{"formula": "TaRu₂Al₃", "sg": "P4mm", "xc": "rSCAN", "N(E) within ~0.2 eV of EF [states/eV per atom]": 0.330}
{"formula": "chalcopyrite-type zinc tin diphosphide", "case": "+1.5% uniaxial deformation along [110]", "xc": "r2SCAN", "lowest optical-branch frequency at the BZ center (negative for an imaginary mode) [1/cm]": 86.60, "orientation-averaged phonon thermal conductivity at 300 K [W/(m·K)]": 35.09, "in-plane (⊥ c) lattice thermal conductivity at 300 K [W/(m·K)]": 34.63, "κL,c(300 K) [W/(m·K)]": 36.00, "average lattice thermal conductivity of the isotopically pure crystal at 300 K [W/(m·K)]": 40.02, "experiment": "unstrained ZnSnP2 (I-42d): thermal conductivity = 4.2 W/(m K) (polycrystal, 300 K, flash thermal diffusivity)"}